Measurements on ScGa3 (Pm-3m) find an electron–phonon coupling constant of 0.45 (by McMillan's formula, inverted McMillan formula from Tc and the Debye temperature). According to r2SCAN, L12 ScGa3 (Pm-3m) (remark: doubtful) has a λ of 0.583.